Calculated properties

We ran r2SCAN meta-GGA on BaCaSe<sub>2</sub> (No. 166) (remark: without LO-TO splitting) and found that its highest-frequency Γ mode without LO–TO splitting is 207 cm-1.
When InHCl (Immm) is calculated with r2SCAN meta-GGA (remark: doubtful: it relaxed to a cell whose proportions differ from the given one's by over 8%; without LO-TO splitting), the highest-frequency Γ mode without LO–TO splitting is 4438 cm-1.
We ran r2SCAN meta-GGA on SrHOI (No. 186) (-3% biaxial strain in the (0001) plane) (remark: without LO-TO splitting) and found that its highest-frequency Γ mode without LO–TO splitting is 3712 cm-1.
We ran DFT (PBEsol) on TaFe<sub>2</sub>Ga (No. 225) (remark: without LO-TO splitting) and found that its highest-frequency Γ mode without LO–TO splitting is 294 cm-1.
When HfZrAuZn (No. 99) is calculated with DFT (PBEsol) (remark: without LO-TO splitting), the highest-frequency Γ mode without LO–TO splitting is 174 cm-1.
When BaSe<sub>2</sub>S (No. 113) (-2% uniaxial strain along [100]) is calculated with PET-OMat-S (machine-learned potential) (remark: without LO-TO splitting), the highest-frequency Γ mode without LO–TO splitting is 350 cm-1.
When ruthenium tetraoxide (RuO<sub>4</sub>) (No. 15) (at 6 GPa) is calculated with rev-vdW-DF2 (remark: without LO-TO splitting), the highest-frequency Γ mode without LO–TO splitting is 966 cm-1.
We ran r2SCAN meta-GGA on ZrV<sub>4</sub>W (No. 216) (at 6 GPa) (remark: without LO-TO splitting) and found that its highest-frequency Γ mode without LO–TO splitting is 358 cm-1.
We ran DFT-LDA on Cs<sub>2</sub>Ge<sub>2</sub>O<sub>3</sub> (No. 166) (remark: without LO-TO splitting) and found that its highest-frequency Γ mode without LO–TO splitting is 648 cm-1.
When CuAsS (No. 164) is calculated with r2SCAN meta-GGA (remark: without LO-TO splitting), the highest-frequency Γ mode without LO–TO splitting is 363 cm-1.
We ran B1WC on aluminum orthoarsenate (AlAsO<sub>4</sub>) (No. 216) (remark: without LO-TO splitting) and found that its highest-frequency Γ mode without LO–TO splitting is 1124 cm-1.
We ran DFT-LDA on wurtzite cadmium monosulfide (No. 186) (-1.5% uniaxial strain along [1-100]) (remark: without LO-TO splitting) and found that its highest-frequency Γ mode without LO–TO splitting is 314 cm-1. As measured, CdS (F-43m) has a highest zone-centre phonon of 246 cm⁻¹ (film, 4.1 nm, 100 K, in situ resonant Raman).